Simulation summary

A neutral In vacancy (site 4 of 5) in In5Al3Sb8 (space group Cm) (48-atom cell) was studied in DFT (LDA), where its theoretical largest energy gap near the Fermi level equals 0.209 eV and its theoretical energy of the lowest unoccupied state relative to the highest occupied state equals 0.000 eV. Within DD-RSH-CAM, TlHSnF$_{6}$ (space group No. 1) is found to have a theoretical largest energy gap near the Fermi level of 7.679 eV and a theoretical energy of the lowest unoccupied state relative to the highest occupied state of 7.679 eV. Within DFT-HSE06, a Te dopant on a Br site in NaHClBr (space group No. 8) (1 in 9) is found to have a theoretical largest energy gap near the Fermi level of 2.772 eV, a theoretical energy of the lowest unoccupied state relative to the highest occupied state of 1.838 eV, a total spin magnetic moment of the cell of 1 Bohr magnetons and a largest atomic spin magnetic moment of 0.606 Bohr magnetons. La$_{2}$Y$_{3}$LuO$_{9}$ (space group No. 156) was studied in DFT-HSE06, where its theoretical largest energy gap near the Fermi level equals 5.516 eV and its theoretical energy of the lowest unoccupied state relative to the highest occupied state equals 5.516 eV. Cs$_{3}$AgF$_{4}$ (space group No. 71) was studied in DFT-r2SCAN, where its theoretical largest energy gap near the Fermi level equals 2.736 eV and its theoretical energy of the lowest unoccupied state relative to the highest occupied state equals 2.736 eV. A Bi dopant on a Ta site in 6H-Ba$_{4}$Ta$_{2}$O$_{9}$ (space group No. 176) (1 in 4) was studied in r²SCAN0, where its theoretical largest energy gap near the Fermi level equals 5.048 eV and its theoretical energy of the lowest unoccupied state relative to the highest occupied state equals 5.048 eV. Within LAK, GaAl$_{5}$N$_{5}$P (space group No. 8) is found to have a theoretical largest energy gap near the Fermi level of 1.488 eV and a theoretical energy of the lowest unoccupied state relative to the highest occupied state of 1.488 eV. 6H-ZnS (space group No. 186) was studied in DD-r²SCANH, where its theoretical largest energy gap near the Fermi level equals 3.892 eV and its theoretical energy of the lowest unoccupied state relative to the highest occupied state equals 3.892 eV. In the lab, ZnS (P63mc) shows a band gap of 3.84 eV (6H). Within DFT-r2SCAN, neutral P on the In site in ordered In$_{0.5}$Ga$_{0.5}$P$_{0.75}$As$_{0.25}$ (space group No. 38) (32-atom cell) is found to have a theoretical largest energy gap near the Fermi level of 0.260 eV and a theoretical energy of the lowest unoccupied state relative to the highest occupied state of 0.260 eV. A Ga dopant on a Si site (site 1 of 7) in SnSi$_{13}$ (space group No. 44) (1 in 26) was studied in DFT-HSE06, where its theoretical largest energy gap near the Fermi level equals 0.579 eV and its theoretical energy of the lowest unoccupied state relative to the highest occupied state equals 0.000 eV. A Ge dopant on a C site in CuC$_{2}$N$_{3}$ (space group No. 63) (1 in 12) was studied in HSE06+D3, where its theoretical largest energy gap near the Fermi level equals 1.768 eV and its theoretical energy of the lowest unoccupied state relative to the highest occupied state equals 1.768 eV. Within DFT-PBEsol, Cu substituting for Ti in karrooite (MgTi2O5) (space group Cmcm) (25% Cu) is found to have a theoretical largest energy gap near the Fermi level of 1.499 eV and a theoretical energy of the lowest unoccupied state relative to the highest occupied state of 0.000 eV. In experiments on undoped MgTi2O5 (pseudobrookite, Cmcm), the band gap is 3.4 eV. Cl substituting for Br (next to 3 Na and 3 Sn) in a sheet of NaSnBr3 (1/12 substitution) was studied in DFT-HSE06, where its theoretical largest energy gap near the Fermi level equals 3.124 eV and its theoretical energy of the lowest unoccupied state relative to the highest occupied state equals 3.124 eV. Within DFT-HSE06, a Ca dopant on an In site in wolframite InTaO$_{4}$ (1 in 4) is found to have a theoretical largest energy gap near the Fermi level of 4.836 eV, a theoretical energy of the lowest unoccupied state relative to the highest occupied state of 0.301 eV, a total spin magnetic moment of the cell of 1 Bohr magnetons and a largest atomic spin magnetic moment of 0.317 Bohr magnetons. Neutral Se on the Te site in Hf$_{3}$S$_{2}$SeTe$_{3}$ (space group No. 157) (27-atom cell) was studied in HSE06+D3(BJ), where its theoretical largest energy gap near the Fermi level equals 0.456 eV and its theoretical energy of the lowest unoccupied state relative to the highest occupied state equals 0.456 eV. Within DFT-HSE06, a neutral Cd vacancy (site 3 of 5) in MgCd5S4Te2 (space group Cm) (36-atom cell) (remark: doubtful: a hybrid seldom loses a moment, so this one has probably kept a false state from its start) is found to have a theoretical largest energy gap near the Fermi level of 1.234 eV, a total spin magnetic moment of the cell of 0.000 Bohr magnetons and a largest atomic spin magnetic moment of 0.002 Bohr magnetons. A neutral Y monovacancy in YLuSc$_{2}$O$_{6}$ (space group No. 146) (40-atom cell) was studied in DFT-HSE06, where its theoretical largest energy gap near the Fermi level equals 4.054 eV, its theoretical energy of the lowest unoccupied state relative to the highest occupied state equals 1.888 eV, its total spin magnetic moment of the cell equals 3 Bohr magnetons and its largest atomic spin magnetic moment equals 0.735 Bohr magnetons. Within DFT-HSE06, Bi$_{3}$SbSe$_{3}$ (space group No. 11) is found to have a theoretical largest energy gap near the Fermi level of 0.748 eV and a theoretical energy of the lowest unoccupied state relative to the highest occupied state of 0.748 eV. Within WC, 8H-SiC (space group P63mc) is found to have a theoretical largest energy gap near the Fermi level of 1.694 eV and a theoretical energy of the lowest unoccupied state relative to the highest occupied state of 1.694 eV. In the lab, it shows a band gap of 2.8 eV (8-layer polytype, optical). A Sn dopant on a Si site (site 2 of 2) in SiO$_{2}$ (space group No. 72) (1 in 12) was studied in DFT-HSE06, where its theoretical largest energy gap near the Fermi level equals 6.190 eV and its theoretical energy of the lowest unoccupied state relative to the highest occupied state equals 6.190 eV. When undoped SiO2 (quartz, P3121) is measured, the band gap is 9.0 eV (approximate). Within N12, Cd$_{2}$HgZn$_{3}$S$_{6}$ (space group No. 156) is found to have a theoretical largest energy gap near the Fermi level of 1.124 eV and a theoretical energy of the lowest unoccupied state relative to the highest occupied state of 1.124 eV. Within r²SCAN+D3(BJ), Hf$_{3}$Sn$_{2}$S$_{2}$Se$_{8}$ (space group No. 164) is found to have a theoretical largest energy gap near the Fermi level of 0.472 eV and a theoretical energy of the lowest unoccupied state relative to the highest occupied state of 0.472 eV. A neutral Ga vacancy (next to 4 P) in Ga8P3As3Sb2 (space group Amm2) (32-atom cell) was studied in DFT-r2SCAN, where its theoretical largest energy gap near the Fermi level equals 0.712 eV and its theoretical energy of the lowest unoccupied state relative to the highest occupied state equals 0.000 eV. A Co dopant on a Bi site in tetragonal zircon BiVO$_{4}$ (space group No. 141) (25% Co) was studied in DFT-HSE06, where its theoretical largest energy gap near the Fermi level equals 2.388 eV, its theoretical energy of the lowest unoccupied state relative to the highest occupied state equals 2.388 eV, its total spin magnetic moment of the cell equals 4 Bohr magnetons and its largest atomic spin magnetic moment equals 3.026 Bohr magnetons. Within DFT-PBEsol, a Mn dopant on a Nb site in wolframite-type ScNbO$_{4}$ (space group No. 13) (1 in 4) is found to have a theoretical largest energy gap near the Fermi level of 0.872 eV and a theoretical energy of the lowest unoccupied state relative to the highest occupied state of 0.181 eV. In experiments on ScNbO4 (P2/c), the optical gap is 4.8 eV (from a fit with excitons, not a Tauc plot, at room temperature, by diffuse reflectance, on a powder). Within DFT-HSE06, Ge$_{2}$As$_{2}$Te$_{5}$ (space group No. 164) is found to have a theoretical largest energy gap near the Fermi level of 0.475 eV and a theoretical energy of the lowest unoccupied state relative to the highest occupied state of 0.475 eV. A neutral S monovacancy (site 4 of 6) in PbCd$_{5}$S$_{6}$ (space group No. 6) (24-atom cell) was studied in DFT-r2SCAN, where its theoretical largest energy gap near the Fermi level equals 1.483 eV and its theoretical energy of the lowest unoccupied state relative to the highest occupied state equals 1.483 eV. Within DFT-HSE06, Ga$_{5}$AlN$_{6}$ (space group No. 25) is found to have a theoretical largest energy gap near the Fermi level of 3.307 eV and a theoretical energy of the lowest unoccupied state relative to the highest occupied state of 3.307 eV. MgMn$_{5}$O$_{8}$ (space group No. 119) was studied in DFT-HSE06 (remark: not the ground state), where its theoretical largest energy gap near the Fermi level equals 2.250 eV, its theoretical energy of the lowest unoccupied state relative to the highest occupied state equals 2.250 eV and its largest atomic spin magnetic moment equals 4.518 Bohr magnetons. Within DFT-HSE06, a Te dopant on a Se site (next to 4 Mg) in Mg$_{4}$PbSe$_{5}$ (space group No. 44) (2.86% Te) is found to have a theoretical largest energy gap near the Fermi level of 2.209 eV and a theoretical energy of the lowest unoccupied state relative to the highest occupied state of 2.209 eV. A Hf dopant on a Sc site (site 2 of 5) in Sc$_{2}$Te$_{3}$ (space group No. 2) (1 in 16) was studied in DFT-HSE06, where its theoretical largest energy gap near the Fermi level equals 0.708 eV and its theoretical energy of the lowest unoccupied state relative to the highest occupied state equals 0.000 eV. Si$_{15}$Cl (space group No. 166) (close pair) was studied in B3PW91, where its theoretical largest energy gap near the Fermi level equals 0.569 eV and its theoretical energy of the lowest unoccupied state relative to the highest occupied state equals 0.569 eV.